{"formula": "BaMg2Zn2Si3", "sg": "P-4m2", "case": "neutral Si-on-Mg antisite, 32-atom cell, from the pure elements", "xc": "PET-OMat-S (machine-learned potential)", "defect formation energy [eV]": 0.75}
{"formula": "cassiterite (tin dioxide)", "case": "(001) face, thickness t = 8.0 Å", "xc": "LDA", "surface energy per unit area [J/m^2]": 2.30}
{"formula": "Hg3 S1 Se3 Te2 Zn3", "sg": "P31m", "xc": "LDA", "remark": "doubtful: it includes the strain energy of another functional's geometry", "formation energy referenced to the P3m1 phases of HgZnSeTe and HgZnSeS [meV/atom]": -7.805}
{"formula": "N2 Nb1 Ta1", "sg": "C2", "xc": "r2SCAN", "density of electronic states g(E) within roughly 0.4 eV on either side of the Fermi level [states/eV per atom]": 0.118}
{"formula": "Au1 Cu1 Sb1(010)", "sg": "Pmm2", "case": "thickness t = 6.3 Å", "xc": "WC", "work function Φ [eV]": 4.60}
{"formula": "B19′ NiTi", "case": "ε_biaxial = -1.5%, strain plane (010)", "xc": "PBEsol", "density of electronic states g(E) within roughly 0.4 eV on either side of the Fermi level [states/eV per atom]": 0.958}
{"formula": "rutile VO2", "sg": "P42/mnm", "case": "(100) surface, 6.9 Å film", "xc": "PBE", "density of electronic states g(E) within roughly 0.2 eV on either side of the Fermi level [states/eV per atom]": 0.414, "near-EF spin polarization [%]": 95.87, "largest local magnetic moment (spin contribution) [μB]": 1.099}
{"formula": "WCu5", "sg": "P6322", "case": "(10-10) surface, 7.8 Å film", "xc": "PBE", "surface energy per unit area [J/m^2]": 1.98}
{"formula": "mohite (dicopper tin trisulfide)", "case": "(010) face, thickness t = 5.8 Å", "lab value": "Cu2SnS3 (Cc): ionisation energy = 5.18 eV (powder, photoemission yield spectroscopy)", "xc": "r2SCAN", "ionization potential (IP) [eV]": 5.07}
{"formula": "GaS", "sg": "R-3m", "case": "sheet, 3 layers", "xc": "PBE+D3(BJ)", "E_vac − E_CBM [eV]": 4.00}
{"formula": "Nb1 O8 W2", "sg": "Amm2", "xc": "r2SCAN", "density of electronic states g(E) within roughly 0.4 eV on either side of the Fermi level [states/eV per atom]": 0.163}
{"formula": "AuAg3", "sg": "C2/m", "case": "(001) surface, 14.7 Å film", "xc": "PBE", "work function Φ [eV]": 4.70}
{"formula": "KCoNiIn9", "sg": "P-6m2", "xc": "MACE-MPA-0 (machine-learned potential)", "ΔEf [eV per atom]": -0.10}
{"formula": "Cl6 Pb1 Zn1", "case": "free-standing 2D crystal", "xc": "HSE06@PBE", "E_vac − E_CBM [eV]": 6.00}
{"formula": "Ge2 Si4 W3(010)", "sg": "C2/m", "case": "thickness t = 4.6 Å", "xc": "RPBE", "density of electronic states g(E) within roughly 0.2 eV on either side of the Fermi level [states/eV per atom]": 0.754}
{"formula": "Al3 Co1 Pt1 Ru1", "sg": "P4mm", "case": "Cu on the Ru site (Cu_Ru), on 1 of 4 sublattice sites", "xc": "PBEsol", "remark": "doubtful: the average over energy may be far from the value at the Fermi level itself, and can even change the other way", "near-EF spin polarization [%]": 2.48}